First-principles data

Crystal  Space group  System  Theory  Remark  Result  lab value
TiVSi4  Amm2  -  PBE  -  lattice parameter a 3.568 angstrom; lattice parameter b 3.485 angstrom; cell length c 13.23 angstrom; ρ 4.261 g/cm3; mean distance to the closest neighbouring atom 2.484 angstrom; separation of the closest pair of atoms 2.397 angstrom  -
Zr$_2$SnSiO$_8$  I-4m2  -  PBE  -  lattice parameter a 6.803 angstrom; cell length c 6.438 angstrom  -
Pb$_2$TeS  P4/mmm  -  PBE  -  lattice parameter a 4.473 angstrom; cell length c 6.325 angstrom; ρ 7.532 g/cm3; mean distance to the closest neighbouring atom 3.163 angstrom; separation of the closest pair of atoms 3.163 angstrom  -
InS  P-6m2  -  PBE+D3(BJ)  -  lattice parameter a 3.871 angstrom; cell length c 16.00 angstrom; ρ 4.699 g/cm3; mean distance to the closest neighbouring atom 2.528 angstrom; mean spacing of neighbouring layers 8.001 angstrom  InS (Pnnm): density 5.18 g/cm³
Sb$_2$Te$_3$  R-3m  Mg-on-Sb substitution, substitution level 1/14  PBE+D3(BJ)  -  lattice parameter a 4.246 angstrom; cell length c 29.92 angstrom; mean distance between the dopant and its 6 nearest neighbours 2.970 angstrom; per-atom volume change ΔV/V$_0$ -0.928 %  -
K$_2$SbNbO$_6$  Pmm2  Ba-on-K substitution, substitution level 1/8  r2SCAN  -  lattice parameter a 4.011 angstrom; lattice parameter b 8.022 angstrom; cell length c 4.048 angstrom; mean distance between the dopant and its 12 nearest neighbours 2.823 angstrom; per-atom volume change ΔV/V$_0$ 2.982 %  -
WTi$_3$C$_4$  R-3m  -  PBE  -  lattice parameter a 3.064 angstrom; cell length c 30.18 angstrom; ρ 7.621 g/cm3; mean distance to the closest neighbouring atom 2.164 angstrom; separation of the closest pair of atoms 2.157 angstrom  -
Ti$_3$Ta$_3$C$_4$Si$_2$  P3m1  vanadium-on-Ta substitution (site 3 of 3), substitution level 1/12  PBE  -  lattice parameter a 3.116 angstrom; cell length c 17.79 angstrom; mean distance between the dopant and its 6 nearest neighbours 2.188 angstrom; per-atom volume change ΔV/V$_0$ -0.758 %  -
ZrTiSn$_2$S$_8$  C2/m  -  r2SCAN  -  lattice parameter a 12.50 angstrom; lattice parameter b 7.333 angstrom; cell length c 7.185 angstrom  -
GeBi$_2$Te$_4$  R3m  -  rev-vdW-DF2  -  lattice parameter a 4.354 angstrom; cell length c 41.67 angstrom; ρ 7.290 g/cm3; mean distance to the closest neighbouring atom 3.041 angstrom; mean spacing of neighbouring layers 13.89 angstrom  GeBi2Te4 (hexagonal, R-3m): density 7.54 g/cm³ (experimental density)
PdNi$_4$  R-3m  -  PBEsol  -  lattice parameter a 2.545 angstrom; cell length c 30.48 angstrom; ρ 9.942 g/cm3; mean distance to the closest neighbouring atom 2.454 angstrom; separation of the closest pair of atoms 2.431 angstrom  -
WTi3Si4  Pmm2  under -0.5% of biaxial strain in the (001) plane ({10-10} on the underlying hexagonal axes)  PBE  -  lattice parameter a 2.996 angstrom; lattice parameter b 8.115 angstrom; cell length c 4.889 angstrom  -
Li2NbSbO6  R3  -  PBE  -  lattice parameter a 5.185 angstrom; cell length c 13.81 angstrom  -
Sn2GeSiO8  Cmmm  Bi substituting for Sn, 1 in 4  PBEsol  -  lattice parameter a 6.430 angstrom; lattice parameter b 6.566 angstrom; cell length c 6.102 angstrom; mean distance between the dopant and its 6 nearest neighbours 2.164 angstrom; per-atom volume change ΔV/V$_0$ 3.608 %  -
sulvanite-type Cu$_3$TaS$_4$  -  -  PBEsol  -  lattice parameter a 5.436 angstrom; ρ 5.166 g/cm3; mean distance to the closest neighbouring atom 2.317 angstrom; average distance d$_{avg}$ from S to the 4 nearest atoms 2.330 angstrom  a = 5.514 Å (powder)
Zn5Se4Te  I-4m2  -  PBE  -  lattice parameter a 4.123 angstrom; cell length c 29.00 angstrom; ρ 5.191 g/cm3; mean distance to the closest neighbouring atom 2.508 angstrom; separation of the closest pair of atoms 2.493 angstrom  -
WS$_2$  P6$_3$/mmc  P-on-S substitution, substitution level 1/16  PBE+D3(BJ)  doubtful: the k-mesh, or the interpolation on it, may be too coarse  lattice parameter a 3.165 angstrom; cell length c 11.95 angstrom; mean distance between the dopant and its 3 nearest neighbours 2.418 angstrom; per-atom volume change ΔV/V$_0$ -0.876 %  -
WO$_3$  P-42$_1$m  N-on-O substitution (next to 1 W), dopant: N, 8.33%  r2SCAN  -  lattice parameter a 7.650 angstrom; cell length c 3.869 angstrom; average distance from the dopant site to its nearest neighbor 1.914 angstrom; per-atom volume change ΔV/V$_0$ 0.939 %  -
half-Heusler ScAuSn  F-43m  Y substituting for Sc, 25% Y  r2SCAN  -  lattice parameter a 6.526 angstrom; mean distance between the dopant and its 4 nearest neighbours 2.887 angstrom; per-atom volume change ΔV/V$_0$ 2.885 %  -
TiCoSi  Pnma  -  PBEsol  -  lattice parameter a 6.054 angstrom; lattice parameter b 3.673 angstrom; cell length c 6.812 angstrom; ρ 5.915 g/cm3; mean distance to the closest neighbouring atom 2.369 angstrom; separation of the closest pair of atoms 2.260 angstrom  a = 6.1 Å (powder, Guinier X-ray diffraction, on the paper's own axes)
NaLiTa$_2$O$_6$  R3  -  PBE  -  lattice parameter a 5.398 angstrom; cell length c 13.89 angstrom; ρ 6.931 g/cm3; mean distance to the closest neighbouring atom 2.001 angstrom; average distance d$_{avg}$ from Ta to the 6 nearest atoms 2.006 angstrom  -
Ga$_6$N$_5$P  Cm  C-on-N substitution (site 2 of 5), dopant: C, 20%  r2SCAN  -  lattice parameter a 17.61 angstrom; lattice parameter b 3.175 angstrom; cell length c 5.476 angstrom; mean distance between the dopant and its 4 nearest neighbours 1.970 angstrom; per-atom volume change ΔV/V$_0$ 0.959 %  -
trigonal Se  P3221  under +1.6% of biaxial strain in the (0001) plane  PBEsol  -  lattice parameter a 4.123 angstrom; cell length c 5.070 angstrom  unstrained Se (γ, P3121): a = 4.36, c = 4.96 Å
NiAgAl$_2$  C2/m  -  PBE  -  lattice parameter a 8.494 angstrom; lattice parameter b 2.845 angstrom; cell length c 4.956 angstrom; ρ 6.247 g/cm3; mean distance to the closest neighbouring atom 2.564 angstrom; angle β between the conventional lattice vectors a and c 101.8 °  -
PbSnO$_2$  P4mm  -  rev-vdW-DF2  -  lattice parameter a 3.921 angstrom; cell length c 4.938 angstrom  -
CoPd  R-3m  -  PBEsol  -  lattice parameter a 2.638 angstrom; cell length c 12.68 angstrom  -
CoNiSi4  R-3m  -  PBE  -  lattice parameter a 3.805 angstrom; cell length c 18.65 angstrom  -
Ti$_3$WAl$_8$  Amm2  Mn-on-Ti substitution (site 2 of 3), substitution level 1/9  PBEsol  -  lattice parameter a 7.867 angstrom; lattice parameter b 3.881 angstrom; cell length c 11.96 angstrom; mean distance between the dopant and its 12 nearest neighbours 2.766 angstrom; per-atom volume change ΔV/V$_0$ -0.793 %  -
NbN  I4$_1$md  Ti-on-Nb substitution, substitution level 1/18  r2SCAN  -  lattice parameter a 2.895 angstrom; cell length c 10.30 angstrom; mean distance between the dopant and its 6 nearest neighbours 2.218 angstrom; per-atom volume change ΔV/V$_0$ -0.662 %  -
AgCu$_2$Sn  Pmn2$_1$  -  PBEsol  -  lattice parameter a 4.438 angstrom; lattice parameter b 5.024 angstrom; cell length c 5.514 angstrom; ρ 9.554 g/cm3; mean distance to the closest neighbouring atom 2.706 angstrom; separation of the closest pair of atoms 2.685 angstrom  -
L10 NiZn  P4/mmm  -  PBE  -  lattice parameter a 2.716 angstrom; cell length c 3.280 angstrom; ρ 8.512 g/cm3; mean distance to the closest neighbouring atom 2.526 angstrom; separation of the closest pair of atoms 2.526 angstrom  a = 3.87 Å (L1_0, face-centred tetragonal cell)
Fe2PCl  P4mm  -  rev-vdW-DF2  -  lattice parameter a 3.439 angstrom; cell length c 5.664 angstrom; ρ 4.416 g/cm3; mean distance to the closest neighbouring atom 2.313 angstrom; mean spacing of neighbouring layers 5.664 angstrom  -